[HSE06] BaLaZn2Ga2 [P-3m1] (remark: without LO-TO splitting): highest zone-center phonon frequency = 180 cm⁻¹
[PET-MAD-S 1.6+D3(BJ) (machine-learned potential)] iodine(I) bromide [#63]: volume = 37.1 Å³ per atom
[HSE06] Ga2NAs [R3m]: density of states within about 0.2 eV of the Fermi level = 0.080 states/eV per atom
[HSE06] dialuminum trisulfide [#12]: lowest optical phonon at the zone centre (negative if imaginary) = 81.90 cm⁻¹
[optB88-vdW] Al3ZnMg3Ge2 [#189] (remark: doubtful: it includes the strain energy of another functional's geometry): formation energy = -0.14 eV per atom
[HSE06] K6O2S [#162]: lattice constant a = 6.943 Å, lattice constant c = 6.651 Å, density = 1.786 g/cm³, mean distance to the nearest neighbour = 2.673 Å, shortest distance from K to its first shell of neighbours = 2.605 Å, longest distance from K to its first shell of neighbours = 2.605 Å
[LDA] SnPb2SrO [#123]: calculated band gap = 0.00 eV
[r2SCAN] Al2RhPt2Ru [#115]: volume = 16.8 Å³ per atom
[PBEsol0] HfO2 [Pca21] (remark: without LO-TO splitting): highest zone-center phonon frequency = 757 cm⁻¹ [measured: HfO2 (monoclinic, P21/c): highest zone-centre phonon = 774 cm⁻¹ (highest Raman-active mode, Raman spectroscopy)]
[r2SCAN+rVV10] SnHfS4 [#164]: volume = 22.7 Å³ per atom
[PET-OMat-S (machine-learned potential)] L12 Mg3In [Pm-3m]: volume = 22.6 Å³ per atom
[PET-MAD-S 1.6 (machine-learned potential)] CuZnSr2As2 [#187]: volume = 23.3 Å³ per atom
[LDA] ordered Cd0.5Zn0.5S0.25Te0.5Se0.25 [#6]: volume = 26.5 Å³ per atom
[GW (G₀W₀@r2SCAN)] KNaTiF6 [P312]: calculated smallest direct gap = 9.946 eV
[HSE06] ZnLi2SiSe4 [#82]: calculated band gap = 3.75 eV
[PBEsol] LaInNa2IBr5 [#1]: volume = 35.0 Å³ per atom
[PET-OMat-S (machine-learned potential)] Cu2GeSeTe2 [#36]: bulk modulus = 52 GPa
[r2SCAN] ordered Ga0.875Al0.125As0.875P0.125 [#160]: hole mass (harmonic mean over directions) = 0.163 m_e
[PET-OMat-S (machine-learned potential)] beta-elemental tin [#141], -1.2% [100] uniaxial strain: volume = 28.4 Å³ per atom [measured: unstrained Sn (I41/amd): volume = 27.06 Å³/atom (298 K, diffraction)]
[r2SCAN] PbCo2Mn [#225] (remark: without LO-TO splitting): highest zone-center phonon frequency = 221 cm⁻¹
[PBEsol] Sn2Zr4CN [#164]: lowest optical phonon at the zone centre (negative if imaginary) = 67.98 cm⁻¹, resistivity from phonons at 300 K (in the basal plane) = 14.71 μΩ cm, resistivity from phonons at 300 K (along c) = 46.75 μΩ cm, electron-phonon coupling constant λ = 0.380, electrons' mean free path at 300 K = 7.987 nm
[r2SCAN] wurtzite indium monoantimonide, (0001) biaxial strain, ε_∥ = -4.5%, ε_⊥ = 0: mean distance to the nearest neighbour = 2.748 Å, shortest distance from In to its first shell of neighbours = 2.748 Å, longest distance from In to its first shell of neighbours = 2.780 Å
[PET-OMAD-S (machine-learned potential)] MoNbAl2 [P4/mmm] (remark: doubtful: the cell is unstable against strain in DFT): elastic constant C11 = 157.6 GPa, elastic constant C12 = 205.2 GPa, elastic constant C13 = 117.9 GPa, elastic constant C33 = 225.8 GPa, elastic constant C44 = 93.99 GPa
[rev-vdW-DF2] SnInAu2Sb2 [#160] (remark: doubtful: it includes the strain energy of another functional's geometry): formation energy = 0.01 eV per atom
[r2SCAN] ordered Sc0.25In0.5Al0.25N [#65]: lowest optical phonon at the zone centre (negative if imaginary) = 79.15 cm⁻¹
[optB86b-vdW] Ta2Cr2C3 [#12]: density of states within about 0.2 eV of the Fermi level = 0.487 states/eV per atom
[PBEsol] TaGe2 [Fddd] (remark: without LO-TO splitting): highest zone-center phonon frequency = 268 cm⁻¹
[BEEF-vdW] NdInOSe2 [P4/nmm], at 1.5 GPa: net magnetic moment = 0.60 μB per atom
[LDA] BGa2As2Sb [P3m1]: formation energy = -0.06 eV per atom
[r2SCAN+D3(BJ)] Sc2Ba3S6 [#139], same cell size and shape as Ba3Lu2S6: static dielectric constant = 20.1
[HSE06] La4As [#221]: calculated band gap = 0.00 eV
[LDA] Y2GeBr2 [R-3m]: lowest optical phonon at the zone centre (negative if imaginary) = 79.49 cm⁻¹